compound  symmetry  experiment  functional  result
Y4TeS2  R-3m  -  r²SCAN+rVV10  total spin magnetization with SOC 0.19 μB per formula unit
monoclinic V4WMn  P2/m, No. 10  -  r²SCAN  Vzz(W) 9.75 ×10²¹ V/m²; electric field gradient asymmetry η at the tungsten nucleus 0.99; Vzz(Mn) 0.78 ×10²¹ V/m²; electric field gradient asymmetry η at the manganese nucleus 0.19; magnitude of the Mn quadrupole coupling constant 6.21 MHz; highest zero-field quadrupole resonance frequency of the Mn nuclei 1.85 MHz
tetragonal CaPt2B2C  I4/mmm, No. 139  -  r²SCAN  E_form -0.6 eV atom⁻¹
monoclinic Y2RhGa3  Cm, No. 8  -  r²SCAN  color coordinate L* 76; a* coordinate in CIELAB color space 4; yellowness (b*) 3; CIELAB chroma C* 4
orthorhombic C8H7BF3K  Pca21, No. 29  -  HSE  computed Eg 4.1 eV
rhombohedral MnNi4Al3  R-3m, No. 166  -  r²SCAN  plasma energy 4.48 eV; square root of the mean-square Fermi velocity 4.08 ×10⁵ m/s; ρλ 10.5 ×10⁻¹⁶ Ω m²; smallest intraband plasma frequency 4.01 eV; highest plasma frequency ωp in any direction 4.69 eV; product of resistivity and electron mean free path along the most favourable axis 9.66 ×10⁻¹⁶ Ω m²
Cu4AuAl  C2/m  -  r²SCAN  C46 -0.9 GPa
orthorhombic LiCuPtO4  Imma, No. 74  -  r²SCAN+U  P(EF) 100 %
LiSrNpO5  C2/c  -  r²SCAN  average volume per atom 15 Å3/atom
orthorhombic Sc2Ge  Pnma, No. 62  -  r²SCAN  plasma energy 1.68 eV; square root of the mean-square Fermi velocity 2.36 ×10⁵ m/s; ρλ 44.3 ×10⁻¹⁶ Ω m²; smallest intraband plasma frequency 1.14 eV; highest plasma frequency ωp in any direction 2.01 eV; product of resistivity and electron mean free path along the most favourable axis 31.3 ×10⁻¹⁶ Ω m²
trigonal CsBaSbF6  P3, No. 143  -  r²SCAN  Cs 5p orbital occupancy per atom 5.9; mean energy of the filled cesium 5p states measured from the valence band edge -6.39 eV; Ba 5p orbital occupancy per atom 5.9; mean energy of the filled barium 5p states measured from the valence band edge -10.28 eV; Sb 5s orbital occupancy per atom 1.7; mean energy of the filled antimony 5s states measured from the valence band edge -5.14 eV
monoclinic ZrSi2O6  C2/c, No. 15  -  r²SCAN  bulk modulus B 100 GPa
monoclinic ScOI  C2/m, No. 12  -  HSE  computed smallest direct gap 3.32 eV; computed band gap including spin-orbit coupling 2.92 eV; computed direct band gap with SOC 3.15 eV
rhombohedral Mg4ZrNb3N8  R-3m, No. 166  -  r²SCAN  mean Bader effective charge QB of Mg 1.73 e; mean Bader effective charge QB of Zr 2.22 e; mean Bader effective charge QB of Nb 2.14 e; mean Bader effective charge QB of N -1.95 e
trigonal RbMgAlCl6  P-31c, No. 163  -  r²SCAN+rVV10  magnitude of the Mg quadrupole coupling constant 1.10 MHz; highest zero-field quadrupole resonance frequency of the Mg nuclei 0.329 MHz; Vzz(Al) -0.08 ×10²¹ V/m²; electric field gradient asymmetry η at the aluminum nucleus 0.00; magnitude of the Al quadrupole coupling constant 0.283 MHz; highest zero-field quadrupole resonance frequency of the Al nuclei 0.085 MHz
tetragonal ordered Ba0.75Sr0.25Zn  P4/mmm, No. 123  -  r²SCAN  bulk modulus B 24 GPa
triclinic C10H16Cl2N4O8  P-1, No. 2  -  r²SCAN+rVV10  hole eff. mass (22° from [1−10]) 4.4 m0; hole effective mass along [110] 7.3 m0
ScGa  Cmmm  -  r²SCAN  spectral position of the reflectivity minimum 670 nm; reflectance at the dip 47 %
cubic Y3Ni6Ge2  Im-3m, No. 229  -  r²SCAN  number of electrons outside the atoms per formula unit 0.24
tetragonal Ba4RhO6  I4/mmm, No. 139  -  r²SCAN  mean local plus induced spin moment per Rh atom 1.1 Bohr magnetons
KNH2  P21/m  -  r²SCAN+rVV10  C11 40.8 GPa; C12 14.6 GPa; C13 10.9 GPa; C22 38.9 GPa; C23 7.8 GPa; C33 43.8 GPa
Y3BiO7  Cmcm  -  HSE  computed smallest direct gap 3.11 eV; computed band gap including spin-orbit coupling 2.92 eV; computed direct band gap with SOC 3.15 eV
orthorhombic Tl3AtBr2  Immm, No. 71  -  r²SCAN+rVV10  valence-band separation Ev1 − Ev2 0.62 eV
monoclinic Fe(TeO3)F  P21/c, No. 14  -  r²SCAN+U  spacing between the uppermost valence band and the next one of like spin 0.00 eV
orthorhombic Pr2Ga  Pnma, No. 62  volume 28.10 Å³/atom (diffraction)  r²SCAN  average volume per atom 29 Å3/atom
orthorhombic MgIn8Ga2  Cmmm, No. 65  -  r²SCAN  mean Bader effective charge QB of Mg 1.39 e; mean Bader effective charge QB of In -0.12 e; mean Bader effective charge QB of Ga -0.21 e
tetragonal DyCuOSe  P4/nmm, No. 129  -  r²SCAN  Se 4p orbital occupancy per atom 4.9; mean energy of the filled selenium 4p states measured from the valence band edge -3.69 eV
Rb2Mg(TeO3)2  R-3m  -  r²SCAN  Vzz(Rb) -5.99 ×10²¹ V/m²; electric field gradient asymmetry η at the rubidium nucleus 0.00; magnitude of the Rb quadrupole coupling constant 19.3 MHz; highest zero-field quadrupole resonance frequency of the Rb nuclei 9.66 MHz; Vzz(Mg) -0.24 ×10²¹ V/m²; electric field gradient asymmetry η at the magnesium nucleus 0.00
orthorhombic Zr4SiC2  Cmcm, No. 63  -  r²SCAN  real dielectric function ε1(633 nm) 7.8; imaginary relative permittivity (2nk) at 633 nm 14
monoclinic RuRhSi2  Cm, No. 8  -  r²SCAN  real dielectric function ε1(633 nm) 11; imaginary relative permittivity (2nk) at 633 nm 14
benjaminite Ag3Bi7S12  -  -  r²SCAN shifted to the HSE06 gap  computed optical absorption onset relative to Eg 0.46 eV; lowest photon energy with direct absorption coefficient α_dir ≥ 10 μm⁻¹ 2.14 eV; 589 nm absorption coefficient due to k-conserving transitions 8.5 per μm; ideal solar conversion efficiency of a 0.5 micron thick PV cell without phonon-assisted absorption 23.9 %
monoclinic K2Pt(NO2)4Cl2  P21/c, No. 14  -  r²SCAN  bulk/shear modulus ratio 2.58; longitudinal sound velocity vL 2.81 km s⁻¹; transverse acoustic velocity 1.42 km s⁻¹; average acoustic velocity 1.59 km s⁻¹; TD 185 K; glass limit of κ_lat 0.48 W/m·K